NiRuAl3 (No. 67), (2,2) superlattice by r2SCAN -> enthalpy of formation -0.6 eV/atom
BaAg2Sb2 (No. 139) by r2SCAN -> a-axis lattice constant 4.826 Å, unit-cell parameter c 11.92 Å, ρ_calc 7.137 g/cm^3, average nearest-neighbor distance 3.020 Å, average distance between Sb and its 5 nearest neighbours 2.865 Å
beta-Cr2N by r2SCAN+rVV10 -> atomic volume 9 Å³ per atom [lab value: volume 9.97 Å³/atom (diffraction)]
WIr4 (I4/m) by PET-OMat-S (machine-learned potential) -> enthalpy of formation -0.2 eV/atom